Calculated properties

DFT (PBE) run on SnZnAs2 in No. 156 (remark: without LO-TO splitting) finished: highest phonon wavenumber at q = 0 (without LO–TO splitting) = 227 1/cm
MACE-MPA-0+D3(BJ) (machine-learned potential) run on ZrZnO3 in No. 161, (11-20) surface plane, t_film = 5.3 Å finished: E_surf = 1.40 J/m2
PET-OMAD-S (machine-learned potential) run on Ga6Te3Se2S, sheet finished: formation energy from the elements = -0.41 eV per atom
DFT (PBE) run on CrSr3N3 in No. 176 finished: formation energy from the elements = -0.85 eV per atom
PBE+D3 run on ZnMg2O3 in No. 164, (11-20) surface plane, t_film = 4.5 Å finished: E_vac − E_CBM = 3.82 eV
DFT (PBEsol) run on rocksalt AgI, (110) surface plane, t_film = 8.5 Å finished: mean NN distance = 2.836 Å, film thickness (nucleus to nucleus) = 6.606 Å, shortest nearest-neighbor distance = 2.805 Å
DFT-LDA run on SnCuO2 in P4mm, sheet, 3 layers (remark: doubtful) finished: WF = 5.34 eV
DFT (PBEsol) run on RuIr in P4/mmm, (110) surface, 11.4 Å film finished: WF = 5.38 eV
DFT (PBE) run on CrCaO4 in No. 141, (110) surface plane, t_film = 10.4 Å (remark: doubtful) finished: mean NN distance = 1.776 Å, film thickness (nucleus to nucleus) = 9.743 Å, shortest nearest-neighbor distance = 1.643 Å
B3LYP run on wurtzite InN in P63mc, (11-20) surface, 5.4 Å film finished: calculated min. direct gap = 1.496 eV [measured: bulk InN (P63mc): band gap = 0.7 eV (photoluminescence)]
DFT (r2SCAN) run on TiNbHfGeO8 in No. 16 finished: magnetic moment = 0.08 μB/atom
DFT (PBEsol) run on TiIn2MgN4 in No. 187 finished: formation energy from the elements = -0.50 eV per atom
PBEsol+D3(BJ) run on CsKBrI in Pmm2, neutral Br vacancy, under +1% of biaxial strain in the (100) plane (on the ordered crystal's own axes), 32-atom cell (remark: doubtful: the moment doesn't fit the electron count, so bands are partly filled on this k-mesh) finished: net magnetic moment of the simulation cell (spin only) = 0.750 μ_B, largest on-site spin moment = 0.099 μ_B
revPBE run on InAl3Ni2Co2 in No. 107 finished: density of states N(E) averaged over approximately EF ± 0.4 eV = 0.552 states/eV per atom
DFT (r2SCAN) run on Nb2TaK3O9 in No. 8, N on the O site (N_O) (site 6 of 6), dopant: N, 11.1% finished: calculated largest spacing between adjacent energy levels near the Fermi level = 0.893 eV, calculated energy separation between the highest filled and lowest empty states = 0.000 eV
DFT (r2SCAN) run on Al6CoIr5 in No. 65, (010) surface plane, t_film = 19.1 Å (remark: doubtful: it includes the strain energy of another functional's geometry) finished: E_surf = 2.08 J/m2
DFT (r2SCAN) run on ordered Cd0.2Zn0.8O in No. 8, neutral vacant O site (Va_O) (site 2 of 5), relative to the pure elements, supercell of 30 atoms (remark: doubtful: it includes the strain energy of another functional's geometry) finished: defect formation energy = 3.96 eV
DFT-LDA run on TlLi3Te3 in No. 221 (remark: doubtful: it includes the strain energy of another functional's geometry) finished: formation energy from the elements = -0.48 eV per atom
r²SCAN+rVV10 run on PtSeTe in No. 164, Rh on the Pt site (Rh_Pt) (next to 6 Te), on 1 of 8 sublattice sites (remark: doubtful: it includes the strain energy of another functional's geometry) finished: ΔE_sub = -0.19 eV
DFT (PBE) run on LiVO3 in C2/c finished: average volume per atom = 16.0 Å3/atom
DFT (PBEsol) run on B2 MgLi in No. 221 finished: average volume per atom = 19.9 Å3/atom
DFT-LDA run on WTe2, sheet finished: VBM depth below vacuum = 4.98 eV
DFT (PBEsol) run on Ag2Li in No. 10 (remark: without LO-TO splitting) finished: highest phonon wavenumber at q = 0 (without LO–TO splitting) = 349 1/cm
DFT (PBEsol) run on C38-type AlMnGe, (100) surface plane, t_film = 9.6 Å finished: E_surf = 1.63 J/m2
DFT-LDA run on Ga2Al2N2AsP in P2 (remark: doubtful) finished: density of states N(E) averaged over approximately EF ± 0.4 eV = 0.092 states/eV per atom
PET-OMat-S (machine-learned potential) run on Fe3Ge in Pm-3m, (111) surface, 8.3 Å film finished: E_surf = 1.60 J/m2
rev-vdW-DF2 run on O1-CoO2 in No. 164, sheet, 3-layer slab finished: cleavage energy = 0.38 J/m2
DFT (r2SCAN) run on TaNbC2 in P3, neutral Ta vacancy (site 2 of 3), 36-atom cell finished: mean radial displacement of the defect's first coordination shell (positive outward) = 0.419 Å, maximum change in position of a host atom = 1.038 Å
RPBE run on Ga2Te3 in No. 166, (11-20) surface plane, t_film = 6.1 Å finished: density of states N(E) averaged over approximately EF ± 0.2 eV = 0.426 states/eV per atom
r²SCAN+SOC run on W2Ti in No. 12, (110) surface plane, t_film = 7.8 Å finished: density of states N(E) averaged over approximately EF ± 0.2 eV = 1.026 states/eV per atom
r²SCAN+D3(BJ) run on ZrTiO4 in Pmma, (100) surface, 9.7 Å film finished: E_surf = 1.11 J/m2
PBE+D3(BJ) run on 2H ε-GaSe, sheet, 2-layer slab finished: VBM depth below vacuum = 5.46 eV [measured: GaSe (P-6m2): ionisation energy = 5.4 eV (ultraviolet photoemission in ultrahigh vacuum)]